{"compound": "ordered In₀.₅Al₀.₅P", "space_group": "P4̄m2, No. 115", "method": "DFT-LDA", "cell volume per atom [Å³/atom]": 22}
{"compound": "AuCu3-type YIn₃", "method": "PET-OMAD-S (machine-learned potential)", "cell volume per atom [Å³/atom]": 24, "experiment": "volume 24.33 Å³/atom (diffraction)"}
{"compound": "C", "space_group": "Fd-3m", "system": "-0.8% uniaxial strain along [001]", "method": "DFT (PBEsol)", "cell volume per atom [Å³/atom]": 6, "experiment": "unstrained C (Fd-3m): volume 5.67 Å³/atom (diffraction)"}
{"compound": "yttrium hexaboride", "space_group": "Pm3̄m, No. 221", "method": "DFT (r2SCAN)", "cell volume per atom [Å³/atom]": 10}